{"compound": "NiPtV", "space_group": "P4/nmm, tetragonal", "system": "superlattice period 1 + 1", "method": "RPBE", "theoretical energy gap [eV]": 0.00}
{"compound": "InTe", "system": "sheet, two layers, parallel, Te over Te", "method": "HSE06@PBE", "theoretical minimum vertical band gap [eV]": 1.882}
{"compound": "Fe₂Ge₂Tm", "space_group": "I4/mmm, tetragonal", "method": "PBE", "remark": "doubtful: the run may have ended in a false, metastable or unconverged electronic or spin state", "average DOS within approximately ±0.4 eV of the Fermi level [states/eV per atom]": 2.446, "spin polarization ratio near the Fermi energy [%]": -77.21, "largest local spin magnetic moment μ_spin [Bohr magnetons]": 1.295}
{"compound": "InSSeTa", "space_group": "Pmm2, orthorhombic", "system": "superlattice period 1 + 1", "method": "MACE-MPA-0 (machine-learned potential)", "cell volume per atom [Å³/atom]": 23.1}
{"compound": "AsGaInP", "space_group": "Pm, monoclinic", "system": "superlattice period 1 + 1", "method": "PBE", "cell volume per atom [Å³/atom]": 25.0}
{"compound": "GaIn₂Sb₃", "space_group": "I4̄m2, tetragonal", "method": "PET-OMat-S (machine-learned potential)", "cell volume per atom [Å³/atom]": 34.3}
{"compound": "moly disulfide (MoS₂)", "system": "two-dimensional structure", "method": "LDA", "conduction band minimum below the vacuum level [eV]": 4.22}
{"compound": "CoNi₄", "space_group": "I4/m, tetragonal", "method": "MEAM (force field)", "shear modulus (VRH average) [GPa]": 92.54, "Young's modulus (Voigt–Reuss–Hill average) [GPa]": 239.6, "elastic tensor component C11 [GPa]": 296.9, "elastic tensor component C12 [GPa]": 131.6, "elastic tensor component C13 [GPa]": 155.0, "elastic tensor component C33 [GPa]": 269.9}
{"compound": "cadmium difluoride (CdF₂)", "system": "two-dimensional structure, 180°-twisted bilayer, F-on-Cd stacking", "method": "PBE+D3(BJ)", "adhesion energy between the two layers [J/m2]": 0.300}
{"compound": "Ge₂HfSi₂V₂Zr", "space_group": "Pmm2, orthorhombic", "system": "superlattice period 1 + 1", "method": "MS2", "remark": "doubtful: it includes the strain energy of another functional's geometry", "ΔEf [eV per atom]": -0.31}
{"compound": "Ag₂AsBa₂Bi", "space_group": "P6̄m2, hexagonal", "system": "superlattice period 1 + 1", "method": "PBE+rVV10L", "ΔEf [eV per atom]": -0.71}
{"compound": "hexagonal close-packed zirconium", "method": "MACE-MPA-0 (machine-learned potential)", "cell volume per atom [Å³/atom]": 23.5, "measured": "volume = 23.28 Å³/atom (diffraction)"}
{"compound": "Ti4AlInN2", "space_group": "P-3m1", "system": "2 + 2 superlattice", "method": "PBEsol", "ΔEf [eV per atom]": -1.26}
{"compound": "SnS2", "system": "sheet, two layers, parallel, S over S", "method": "PBE+D3(BJ)", "unit-cell edge length a [angstrom]": 3.658, "average nearest-neighbor distance ⟨dNN⟩ [angstrom]": 2.582, "thickness between the outermost atoms [angstrom]": 9.566, "spacing d between monolayer centers in the bilayer [angstrom]": 6.595}
{"compound": "In2Te3", "system": "sheet, two layers, parallel, Te over Te", "method": "LDA", "average DOS within approximately ±0.2 eV of the Fermi level [states/eV per atom]": 0.453}
{"compound": "B₂CoFe", "space_group": "Pmn2₁, orthorhombic", "method": "PBE", "magnetization M [μB per atom]": 0.28}